HSE06@PBE predicts that an isolated sheet of 2H-molybdenum(IV) telluride (1 layer) has a calculated band gap of 1.66 eV. Measurements on MoTe2 (P63/mmc) find an optical gap of 1.1 eV (nanostructure, 1 layer, absorption spectrum). GGA-PBE gives a (0 1 0)-oriented MgCd2ZnTe4 surface (Cm, #8) (11.5 Å film) a calculated band gap of 1.56 eV. HSE06@PBE gives Cd3ZnTe4 (P-43m, #215) a calculated band gap of 1.37 eV. PBE+D3(BJ) predicts that an isolated sheet of CuClBr (Cm, #8) (1 layer) has a calculated band gap of 0.00 eV. HSE03 gives a (0 1 0)-oriented BiSb3S2Te4 surface (Cm, #8) (6.3 Å film) (remark: doubtful: the cells may differ in a second way, such as a distortion that only some of them made, so their differences needn't come from the stated change) a calculated band gap of 0.18 eV. r2SCAN+rVV10 gives ScGaO3 (R-3, #148) a calculated band gap of 4.92 eV. GGA-PBE gives a (1 1 1)-oriented antifluorite dilithium selenide surface (17.2 Å film) a calculated band gap of 3.16 eV. HSE06@PBE gives a (11-20)-oriented SnGeSeTe surface (R3m, #160) (4.2 Å film) a calculated band gap of 1.24 eV. HSE06@PBE predicts that the (1 1 1) surface plane of cesium hexaiodoplatinate(IV) (Cs2PtI6) (Fm-3m, #225) (19.5 Å film) has a calculated band gap of 1.43 eV. Experiment gives bulk Cs2PtI6 (Fm-3m) a band gap of 1.3 eV (powder, experimental gap). vdW-DF-cx gives the (0 0 1) surface plane of sodium metaantimonite (NaSbO2) (C2/c, #15) (8.7 Å film) a calculated band gap of 1.85 eV. HSE06@PBE gives the (11-20) surface of CdZnSe2 (P3m1) (4.1 Å film) a calculated band gap of 3.30 eV. Experimentally, bulk CdZnSe2 (alloy, F-43m) has a band gap of 2.1 eV (experimental value quoted from Adachi's 2009 compilation). HSE06@PBE gives Na2CdCl4 (Pbam, #55) a calculated band gap of 5.07 eV. PBE+D3(BJ) gives an isolated sheet of InAl2GaSe6 (Cm, #8) (2 layers) a calculated band gap of 0.47 eV. r2SCAN meta-GGA gives In2Ga4P3As3 (Cm, #8) a calculated band gap of 1.12 eV. PBE+D3 predicts that GeSi3O8 (P3, #143) has a calculated band gap of 4.58 eV. DFT-LDA gives GaAlN2 (P3m1) a calculated band gap of 2.88 eV. GGA-PBE predicts that Hf3Si3N8 (C2, #5) has a calculated band gap of 1.81 eV. GGA-PBEsol predicts that a (0 0 1)-oriented IrCo surface (C2/m, #12) (4.3 Å film) has a calculated band gap of 0.00 eV. HSEsol gives KLaHf2O6 (Imm2, #44) a calculated band gap of 5.64 eV. GGA-PBEsol gives neighborite (sodium magnesium trifluoride) a calculated band gap of 6.82 eV. PBE0@PBE predicts that an isolated sheet of CdSnS2 (R3m, #160) (2 layers) has a calculated band gap of 2.20 eV. DFT-LDA predicts that a (0 1 0)-oriented Co2Si-type dinickel germanide surface (7.6 Å film) has a calculated band gap of 0.00 eV. GGA-PBE predicts that a (1 1 0)-oriented full-Heusler LiPd2Ge surface (8.5 Å film) has a calculated band gap of 0.00 eV. In experiments on bulk LiPd2Ge (Fm-3m), the band gap is 0 eV (a metal, no gap). DFT-LDA gives a (1 0 0)-oriented BaSrBi surface (I4/mmm, #139) (7.6 Å film) a calculated band gap of 0.00 eV. PBE+D3 gives an isolated sheet of gallium monosulfide (GaS) (R-3m, #166) (1 layer) a calculated band gap of 2.43 eV. Experimentally, GaS (3-layer polytype, R-3m) has a band gap of 2.55 eV (film, room-temperature photoluminescence). HSE06@PBE predicts that Sr2SeS (P4/mmm) has a calculated band gap of 3.24 eV. HSE06 hybrid DFT predicts that a (1 1 0)-oriented rocksalt muriate of potash surface (Fm-3m, #225) (15.8 Å film) has a calculated band gap of 5.55 eV. Experiment gives bulk KCl (NaCl structure, Fm-3m) a band gap of 8.5 eV (approximate value). GGA-PBEsol predicts that Hf3TiO8 (Fmm2) has a calculated band gap of 3.43 eV. r2SCAN meta-GGA gives WCrSi4 (C2/m, #12) a calculated band gap of 0.00 eV. HSEsol predicts that a (11-20)-oriented InAlZnO4 surface (R3m, #160) (8.2 Å film) has a calculated band gap of 3.10 eV. GGA-PBE predicts that a (1 0 0)-oriented Si2CGe surface (Pmn2_1, #31) (8.4 Å film) has a calculated band gap of 0.32 eV. HSE06 hybrid DFT predicts that BiSbTe3 (P2/m, #10) has a calculated band gap of 0.37 eV.